{"compound": "Zr2PdAl3", "space_group": "R-3m", "system": "uniaxial [1-100] strain of +3%", "method": "r2SCAN+D3(BJ)-ATM", "density of states N(E) averaged over approximately EF ± 0.2 eV [states/eV per atom]": 0.871, "E_strain [meV/atom]": 10.01, "uniaxial stress σ (positive in tension) [GPa]": 6.082}
{"compound": "L12 Ni3Fe", "space_group": "Pm-3m", "method": "PBEsol+SOC", "density of states N(E) averaged over approximately EF ± 0.2 eV [states/eV per atom]": 0.791, "max. atomic spin moment ms [μ_B]": 2.854, "largest absolute orbital contribution to an atom's magnetic moment [μ_B]": 0.056, "measured": "ordered moment = 2.75 μB (for Fe, neutron diffraction)"}
{"compound": "Mo3S4Se2", "space_group": "Cm", "system": "on the lattice of Hf3S4Se2", "method": "r2SCAN+rVV10", "density of states N(E) averaged over approximately EF ± 0.2 eV [states/eV per atom]": 0.388, "spin polarization P close to the Fermi level [%]": 32.75}
{"compound": "ScPb", "space_group": "Cmcm", "method": "HSE06", "density of states N(E) averaged over approximately EF ± 0.2 eV [states/eV per atom]": 0.442, "Fermi velocity averaged over the Fermi surface [10⁵ m/s]": 5.482}
{"compound": "GaSnO2", "space_group": "R-3m", "method": "LDA", "density of states N(E) averaged over approximately EF ± 0.2 eV [states/eV per atom]": 0.101}
{"compound": "Si4GeSn3", "space_group": "Pmm2", "method": "LDA", "density of states N(E) averaged over approximately EF ± 0.2 eV [states/eV per atom]": 0.040}
{"compound": "Ti2B", "space_group": "R3m", "method": "PBEsol", "density of states N(E) averaged over approximately EF ± 0.2 eV [states/eV per atom]": 0.723}
{"compound": "indium(I) selenide", "space_group": "P-3m1", "method": "r2SCAN+rVV10", "density of states N(E) averaged over approximately EF ± 0.2 eV [states/eV per atom]": 0.290, "Fermi velocity averaged over the Fermi surface [10⁵ m/s]": 8.539}
{"compound": "ScCu2", "space_group": "P6/mmm", "system": "on the lattice of ScZn2", "method": "r²SCAN", "density of states N(E) averaged over approximately EF ± 0.2 eV [states/eV per atom]": 0.702, "Fermi velocity averaged over the Fermi surface [10⁵ m/s]": 4.685, "unscreened plasma energy averaged over polarisation directions [eV]": 5.414, "ħω_p,ab [eV]": 5.925, "intraband plasma energy for polarisation parallel to the c axis [eV]": 4.212, "orientationally averaged ρλ figure of merit [10⁻¹⁶ Ω m²]": 9.716}
{"compound": "Sn2S", "space_group": "P63/mmc", "method": "HSE06", "density of states N(E) averaged over approximately EF ± 0.2 eV [states/eV per atom]": 0.280}
{"compound": "RbMoTeO6", "space_group": "P312", "system": "+0.5% uniaxial strain along [0001]", "method": "HSE06", "density of states N(E) averaged over approximately EF ± 0.2 eV [states/eV per atom]": 0.167}
{"compound": "PdCoIn2", "space_group": "Fm-3m", "method": "PBEsol", "density of states N(E) averaged over approximately EF ± 0.2 eV [states/eV per atom]": 0.669, "Fermi velocity averaged over the Fermi surface [10⁵ m/s]": 4.384, "spin polarization P close to the Fermi level [%]": -39.74, "GH [GPa]": 32.14, "modulus of elasticity (Hill average) [GPa]": 89.41, "elastic modulus C11 [GPa]": 150.0}